| Compound | Symmetry | System | Theory | Computed minimum vertical band gap [eV] | observed |
|---|---|---|---|---|---|
| NaYS2 (sodium yttrium sulfide) | R-3m, rhombohedral | - | PBEsol | 2.980 | - |
| Cd3Zn2S4Te | R3m | - | HISS+SOC | 1.227 | - |
| Al3B2As5 | Imm2, orthorhombic | +3% biaxial strain in the (100) plane | PBEsol | 0.581 | - |
| La2CN2O2 | P-3m1 | - | B3LYP | 5.389 | - |
| In2Ga2S3Se | Cm, monoclinic | +3% biaxial strain in the (100) plane, other dimensions held | HISS | 1.682 | - |
| AsOF | P-1, triclinic | at 4 GPa | DD-RSH-CAM | 6.473 | - |
| beta′-molybdenum(VI) oxide | P2_1/c, monoclinic | +2.25% shear strain between [010] and [001] | PBE0+SOC | 3.583 | MoO3 (orthorhombic alpha-MoO3, Pnma): smallest direct gap 3.2 eV (nanostructure, diffuse reflectance spectroscopy) |
| Pb3Sn2SeTe4 | R-3m, rhombohedral | +1.6% biaxial strain in the (11-20) plane, other dimensions held | OFR2 | 0.561 | - |